Calculated properties

Crystal; Symmetry; Method; Mean atomic volume [Å^3/atom]; expt.
Er7FeI12; #148; r2SCAN+rVV10; 35.3; -
CsPCl6; #166; r2SCAN+rVV10; 27.9; -
TlPu2O6; #162; DFT (r2SCAN); 14.7; -
TaNiVS4; #74; DFT (r2SCAN); 17.3; -
Sr2PdCu3Ga4; #115; DFT (r2SCAN); 19.0; -
Ba2La3Ti2Nb2O15; P-3c1; r2SCAN+U; 13.4; -
CoPt2Zn8; #71; DFT (r2SCAN); 14.1; -
Bi25O38; P1; DFT (r2SCAN); 17.4; -
Hf4CoAuP2; #6; DFT (r2SCAN); 17.2; -
Ca2Ga2Ge; #12; DFT (r2SCAN); 22.9; -
Ba2MgSi2O7; P-421m; DFT (r2SCAN); 15.2; -
Cs2GeVF6; #225; r2SCAN+U; 16.9; -
SrEuNiWO6; #216; r2SCAN+U; 12.3; -
NBrCl; #2; r2SCAN+rVV10; 26.3; -
Sc3TaRu4; I4/mmm; DFT (r2SCAN); 16.1; -
rhombohedral perovskite PrNiO3; -; r2SCAN+U; 11.2; PrNiO3 (Pnma): volume = 11.11 Å³/atom (diffraction)
Rb3CeAc2S6; #12; r2SCAN+rVV10; 31.5; -
Sc6Ni5Ag; #65; DFT (r2SCAN); 16.3; -
CaW3O9; #11; r2SCAN+U; 12.5; -
Sc2ZnGa; P4/mmm; DFT (r2SCAN); 18.5; -
SrPdAl2; #63; DFT (r2SCAN); 22.5; -
Fe4Rh4Ir5; #87; DFT (r2SCAN); 13.5; -
BaAg2SiTe2Se2; #5; r2SCAN+rVV10; 28.4; -
WMnRuAl; F-43m; DFT (r2SCAN); 13.3; -
Sr2MnCrO6; P4/mmm; r2SCAN+U; 11.1; -
YZrPd4Al2; #187; DFT (r2SCAN); 17.9; -
AgScCl4; #12; r2SCAN+rVV10; 24.2; -
Ca8Ag2Al; C2/m; DFT (r2SCAN); 33.0; -
C2H7N7O3; Fdd2; r2SCAN+rVV10; 9.8; volume = 10.28 Å³/atom (293 K, diffraction)
BaPtCuIn5; #44; DFT (r2SCAN); 24.1; -
YCu9Sn2; #127; DFT (r2SCAN); 14.5; -
Y2Ru2Zn; #15; DFT (r2SCAN); 20.0; -